Simulation summary

[r2SCAN+rVV10] SnV8 (No. 139), (2 1 0) facet: work function Φ = 4.20 eV
[r2SCAN+rVV10] Au2F8Si (No. 2): net spin moment = 0.00 μ_B/atom
[r2SCANh] Ba4Ta2O9 (P63/m): volume per atom = 17.6 A^3/atom [experimental value: volume = 17.83 Å³/atom (diffraction)]
[DFT (r2SCAN)] Y6IrHg5 (Immm): volume per atom = 24.4 A^3/atom
[DFT (r2SCAN)] CTi2Zr (No. 65), (1 0 0) facet: γ_surf = 1.86 J/m²
[DFT (r2SCAN)] C14 Co2Ta (remark: the magnetic order is undecided): net spin moment = 1.06 μ_B/atom
[DFT (r2SCAN)] In2OSc4 (No. 139): thermal-conductivity-weighted median phonon mean free path at 300 K from r2SCAN BTE calculations = 44.3 nm, fractional four-phonon contribution to the inverse lifetime of heat-carrying phonons at 300 K from Boltzmann transport theory at the r2SCAN level = 9.1 %
[hybrid DFT (HSE06)] RbScTe2 (No. 166): net spin moment = 0.00 μ_B/atom
[r2SCAN+rVV10] Mn7Zr6 (No. 12): E_f = -0.11 eV/atom
[DFT (r2SCAN)] Zr5Te6 (P-3m1), (11-21) surface: γ_surf = 0.69 J/m²
[DFT (r2SCAN)] Al2CTe (No. 122): κ_lat along the a axis at 300 K from the phonon Boltzmann equation in r2SCAN = 19.50 W/m-K, r2SCAN lattice thermal conductivity κL in the b direction at 300 K from the phonon Boltzmann equation = 19.50 W/m-K, lattice thermal conductivity along the c axis at 300 K (BTE, r2SCAN) = 22.67 W/m-K, thermal-conductivity-weighted median phonon mean free path at 300 K from r2SCAN BTE calculations = 188.2 nm, average LTC at 300 K excluding isotope scattering, from r2SCAN Boltzmann transport calculations = 21.83 W/m-K, fractional four-phonon contribution to the inverse lifetime of heat-carrying phonons at 300 K from Boltzmann transport theory at the r2SCAN level = 3.4 %
[DFT (r2SCAN)] PdSc (No. 225): volume per atom = 19.8 A^3/atom [experimental value: PdSc (Pm-3m): volume = 17.69 Å³/atom (diffraction)]